Calculated properties

Compound  Space group  Case  Method  Volume [Å³ per atom]  measured
α-Fe  -  +1.5% biaxial strain in the (111) plane  PET-OMat-S (machine-learned potential)  11.7  unstrained Fe (Im-3m): volume = 11.78 Å³/atom (diffraction)
rhombohedral Sr₄PtO₆  R3̄c, No. 167  -1% uniaxial strain along [1-100]  SevenNet-0 (machine-learned potential)  15.3  unstrained Sr4PtO6 (R-3c): volume = 14.81 Å³/atom (diffraction)
hexagonal SnC  P6₃mc, No. 186  -2.4% uniaxial strain along [1-100]  DFT (PBE)  16.2  -
monoclinic GeSiN₂O  Cc, No. 9  at 4 GPa  PET-OMat-S (machine-learned potential)  12.6  -
monoclinic ordered Co₂Hf₀.₅Zr₀.₅Si₂  C2/m, No. 12  -0.75% uniaxial strain along [001]  DFT (PBE)  13.5  -
orthorhombic BaZrGe₂  Pmn2₁, No. 31  -  DFT (LDA)  23.1  -
cubic ScPtCdAl  F4̄3m, No. 216  -  PET-OMat-S (machine-learned potential)  18.0  -
cubic Rh₂CdSn  Fm3̄m, No. 225  at 2.5 GPa  vdW-DF2  18.2  -
trigonal IrTe₂  P3̄m1, No. 164  -  DFT (PBEsol)  23.9  IrTe2 (C2): volume = 23.77 Å³/atom (100 K, diffraction)
orthorhombic ordered Hf₀.₂₅Zr₀.₂₅Ti₀.₅O₂  Cmm2, No. 35  +1% uniaxial strain along [100]  DFT (r2SCAN)  11.6  -
tetragonal ordered CdS₀.₅Se₀.₅  P4̄m2, No. 115  -  DFT (r2SCAN)  27.1  -
NiCu4  R-3m  -  PET-OMat-S (machine-learned potential)  11.5  -
omega-phase Zr  -  -  DFT (PBE)  23.1  Zr (Im-3m): volume = 23.72 Å³/atom (diffraction)
cubic ZrN  -  -  DFT (PBE)  12.1  volume = 11.99 Å³/atom (diffraction)
monoclinic AlVAs₂I₂  Cm, No. 8  -  vdW-DF-cx  27.0  -
rhombohedral SrZrPd₄As₂  R3̄m, No. 166  at 2 GPa  DFT (PBEsol)  18.2  -
orthorhombic Si₂GeO₆  C222, No. 21  +3% biaxial strain in the (001) plane  SevenNet-0+D3(BJ) (machine-learned potential)  15.0  -
hexagonal AuNiIn  P6₃/mmc, No. 194  -  DFT (PBEsol)  15.7  -
hexagonal Ag₂CuSn  P6̄m2, No. 187  at 4 GPa  DFT (PBE)  17.8  -
monoclinic FePt₃B₄  Pm, No. 6  -  PET-OMat-S (machine-learned potential)  10.2  -
orthorhombic ordered In₀.₅Al₀.₅As₀.₂₅P₀.₂₅Sb₀.₅  Pmm2, No. 25  -  PET-MAD-S 1.6 (machine-learned potential)  28.0  -
InAlPAs  P3m1  -  DFT (LDA)  23.6  -
SbBNAs  R3m  -  DFT (LDA)  16.6  -
wurtzite-derived beta-CuGaO₂  -  -1% biaxial strain in the (100) plane  PET-OMat-S (machine-learned potential)  12.2  unstrained CuGaO2 (Pna21): volume = 11.90 Å³/atom (293 K, diffraction)